DFT results

crystal & symmetry & case & method & remark & result & experimental value \\
\hline
Ta$_{10}$MoW & C2/m, No. 12 & (001) biaxial strain, ε = -0.75% & HSE & - & electronic density of states near the Fermi level (within about 0.4 eV) 0.899 states/eV per atom; E(ε) − E(0) 1.697 meV per atom; average in-plane normal stress (+ tensile, − compressive) -2.118 GPa & - \\
hcp Rb & P63/mmc & - & WC & doubtful: it includes the strain energy of another functional's geometry & energy relative to bcc 1.46 meV per atom & - \\
AuAl3As2Se2 & P-4m2 & - & GGA-PBEsol & - & lowest ω$_{opt}$(Γ) (< 0 if imaginary) -27.34 1/cm & - \\
VAgGa$_2$ & P4/mmm, No. 123 & - & r2SCAN+D3(BJ)-ATM & - & electronic density of states near the Fermi level (within about 0.2 eV) 0.412 states/eV per atom; unscreened plasma energy averaged over polarisation directions 4.027 eV; unscreened plasma energy in the basal plane 4.076 eV; ω$_p$ ∥ c 3.926 eV; ρ × λ (directional average) 15.91 10⁻¹⁶ Ω m²; bulk resistivity × MFP, basal plane 15.23 10⁻¹⁶ Ω m² & - \\
PdAuZn & Cm, No. 8 & (001) biaxial strain, ε = -1.5% & GGA-PBEsol & - & lowest ω$_{opt}$(Γ) (< 0 if imaginary) 78.57 1/cm & - \\
MnGa$_2$S$_2$Se$_2$ & P1, No. 1 & - & HSE & - & largest local spin magnetic moment μ$_{spin}$ 4.489 μB & - \\
NaInS$_2$ & C2, No. 5 & - & PET-MAD-S 1.6 (machine-learned potential) & - & V/N 23.0 Å³/atom & NaInS2 (R-3m): volume 20.76 Å³/atom (diffraction) \\
LuAgSSe & R-3m & - & optB88-vdW & - & directional harmonic mean hole mass ⟨1/m$_h$*⟩⁻¹ 0.976 m₀ & - \\
TaWCu$_2$ & Pm, No. 6 & - & r²SCAN & without LO-TO splitting & top zone-centre optical mode 258 1/cm & - \\
W2MoS6 & Cm & +2.4% biaxial strain in the (001) plane, other dimensions held & r2SCAN+D3(BJ) & - & E(ε) − E(0) 9.712 meV per atom; average in-plane normal stress (+ tensile, − compressive) 3.384 GPa & - \\
MgLa2ZrO6 & R-3 & - & GGA-PBEsol & - & directional harmonic mean hole mass ⟨1/m$_h$*⟩⁻¹ 1.111 m₀ & - \\
FeC2N2S2 & P-1 & - & rVV10 & - & V/N 15.6 Å³/atom & FeC2N2S2 (C2/m): volume 16.92 Å³/atom (10 K, diffraction) \\
LiTiPtIn & F-43m & - & r²SCAN & - & directional harmonic mean hole mass ⟨1/m$_h$*⟩⁻¹ 0.965 m₀ & - \\
TiNbCu$_3$Al$_3$ & P4mm, No. 99 & - & GGA-PBEsol & - & elastic stiffness constant C$_{33}$ 172.1 GPa; elastic stiffness constant C$_{44}$ 65.99 GPa; ν$_{VRH}$ 0.309; longitudinal wave speed c$_L$ in a polycrystal 5.931 km/s; polycrystalline transverse sound velocity 3.117 km/s; Debye temperature derived from elastic moduli 427.0 K & - \\
NiSn & P6$_3$/mmc, No. 194 & - & BEEF-vdW & - & V/N 17.9 Å³/atom & volume 18.18 Å³/atom (diffraction) \\
Y$_2$PdSn & Amm2, No. 38 & - & GGA-PBEsol & - & calculated E$_{gap}$ 0.00 eV & - \\
Rb$_4$IrO$_4$ & C2/m, No. 12 & using the Cs$_4$IrO$_4$ cell parameters & r²SCAN & doubtful: two programs disagree under PBEsol & calculated E$_{gap}$ 1.03 eV & - \\
CdTa3B8 & P6/mmm & - & HSE & doubtful: it includes the strain energy of another functional's geometry & formation energy from the elements -0.44 eV/atom & - \\
RhIn$_2$ & Cmc2$_1$, No. 36 & [001] axis strained uniaxially by +1.5% & MACE-MPA-0 (machine-learned potential) & - & V/N 23.0 Å³/atom & - \\
MgAl2TiO6 & R3 & -1.2% uniaxial strain along [0001] & HSE & - & a-axis length 4.921 angstrom; unit-cell edge length c 13.09 angstrom; mass density 4.031 g/cm^3; avg. NN distance r$_{NN}$ 1.882 angstrom; minimum first-shell distance around Ti 1.895 angstrom; longest Ti–neighbour distance in the first coordination sphere 2.026 angstrom & - \\
CdTiTeO$_6$ & P312, No. 149 & - & HSE & - & calculated minimum direct band gap 4.157 eV & - \\
CrC$_2$ & P6/mmm, No. 191 & using the CrB$_2$ cell parameters & SCAN & - & net spin moment 0.84 Bohr magnetons per atom & - \\
Sc$_2$InAlN$_4$ & R3m, No. 160 & - & r2SCAN+rVV10 & - & CBM effective mass 0.48 m₀ & - \\
Li$_2$GaAlSe$_2$S$_2$ & C2, No. 5 & - & r2SCAN0 & - & V/N 21.0 Å³/atom & - \\
MgCd2ZnO4 & R3m & - & r²SCAN & - & CBM effective mass 0.18 m₀ & - \\
Sc$_4$Ga$_3$N$_7$ & Immm, No. 71 & using the Sc$_4$In$_3$N$_7$ cell parameters & HISS & - & calculated minimum direct band gap 2.878 eV & - \\
In$_4$P$_2$AsSb & R3m, No. 160 & - & GGA-PBEsol & - & V/N 28.3 Å³/atom & - \\
SrCa$_5$Ga$_4$As$_8$ & C2, No. 5 & - & HSE & - & highest Γ-point phonon frequency of the simulation cell 257.6 1/cm; ΔE$_{mix}$ vs. C2/c Ca$_3$Ga$_2$As$_4$ and C2/c Sr$_3$Ga$_2$As$_4$ 13.99 meV per atom & - \\
CaBeSe2 & Cm & - & DFT-LDA & - & calculated minimum direct band gap 1.772 eV & - \\
gahnite (zinc aluminate) & - & (110) biaxial strain, ε = -3% & GGA-PBEsol & - & E(ε) − E(0) 21.95 meV per atom; average in-plane normal stress (+ tensile, − compressive) -12.61 GPa & - \\
ReAgF$_6$ & R$\bar{3}$, No. 148 & - & GGA-PBEsol & - & unit-cell edge length c 15.22 angstrom; mass density 5.305 g/cm^3; avg. NN distance r$_{NN}$ 1.961 angstrom & - \\
Sn$_2$Si$_3$C$_4$Ge & P3m1, No. 156 & [11$\bar{2}$0] axis strained uniaxially by +1% & r²SCAN & - & mean lateral strain ε$_{lat}$ -0.189 % & - \\